S1 Se1 Zr1 (P3m1), (0001) biaxial strain, ε = +1% / DFT-LDA / average volume per atom: 22.5 Å³/atom
B1 C1 Mn4 (I422) / HSE06 hybrid DFT / minimum optical phonon frequency ω_min at the Γ point (imaginary modes negative): -141.6 cm⁻¹
spinel Ge3N4 / r²SCAN+D3(BJ) / minimum optical phonon frequency ω_min at the Γ point (imaginary modes negative): 156.8 cm⁻¹ / average high-frequency dielectric constant: 6.246 / orientationally averaged refractive index in the long-wavelength limit: 2.499 / signed birefringence (n_ε − n_ω): 0.000; vs measured: refractive index = 2.4 (Brillouin scattering combined with laser ultrasonics)
Ba4 P1 Pt1 (P2/m) / HSE06 hybrid DFT / minimum optical phonon frequency ω_min at the Γ point (imaginary modes negative): 46.76 cm⁻¹
BaCa2As2 (P-3m1) / GGA-PBEsol / average volume per atom: 31.9 Å³/atom
Al5 Co1 Ti1 (P4/mmm) / DFT-LDA / formation energy from the elements: -0.47 eV per atom
Al3 Ga3 Ni4 V2 (I4/mmm) / r2SCAN meta-GGA / mean density of states in a window of roughly ±0.4 eV centred on E_F: 0.493 states/eV per atom / highest Γ-point phonon frequency of the simulation cell: 343.1 cm⁻¹ / mixing enthalpy with respect to P4/mmm VNi2Al3 and P4/mmm VNi2Ga3: -5.362 meV per atom
ordered MoS1.5Se0.5 (Pm) / r²SCAN+rVV10 (remark: without LO-TO splitting) / highest Γ-point phonon frequency: 455 cm⁻¹